DFT results

| compound | space group | case | functional | calculated E_gap [eV] | measured |
|---|---|---|---|---|---|
| CdTe (cadmium telluride) | - | at 4 GPa | PBEsol0 | 2.3 | CdTe (β, F-43m) at ambient pressure: band gap 1.44 eV (300 K) |
| PtS (platinum(II) sulfide) | No. 131 | - | GLLB-SC | 1.1 | band gap 0.64 eV (thermal gap) |
| c-boron arsenide | - | +2.4% biaxial strain in the (001) plane, other dimensions held | PBE+D3 | 0.9 | unstrained BAs (F-43m): band gap 1.8 eV (approximate value) |
| ZnSiN2 | R3m | -4.5% biaxial strain in the (0001) plane | HSE06@PBE | 2.1 | - |
| rorisite (CaFCl) | No. 129 | +3% biaxial strain in the (001) plane | optB88-vdW | 5.9 | - |
| SnAuLi2 | No. 216 | at 8 GPa | WC | 0.0 | - |
| Cu2O (copper(I) oxide) | No. 224 | at 15 GPa | GW (G0W0@PBE) | 0.8 | Cu2O (Pn-3m) at ambient pressure: band gap 2.2 eV (direct) |
| Mg2STe | No. 115 | - | PBEsol | 1.6 | - |
| rhombohedral BTO | No. 160 | +3% uniaxial strain along [0001] | GW (G0W0@PBE) | 4.1 | unstrained BaTiO3 (tetragonal perovskite): band gap 3.2 eV (approximate value) |
| half-Heusler NiYSb | - | at 3 GPa | GW (G0W0@PBE) | 0.9 | - |
| BN (boron nitride) | No. 42 | - | r2SCAN | 3.9 | BN (hexagonal, P63/mmc): band gap 6.0 eV (direct) |
| 2H-tin disulfide | No. 164 | +2% biaxial strain in the (0001) plane | GW (G0W0@PBE) | 1.7 | unstrained SnS2 (CdI2 type, berndtite, P-3m1): band gap 2.2 eV |
| CsK3I4 | Pm-3m | - | PBEsol+D3 | 3.6 | - |
| NaSrSb | P-62m | on the lattice of NaSrAs | r2SCAN | 1.2 | - |
| Cu2HgI4 | P-42m | - | r²SCANh | 1.2 | Cu2HgI4 (I-42m): band gap 1.96 eV (film, optical measurement) |
| ZrSiC2 | No. 160 | - | PBEsol+SOC | 0.9 | - |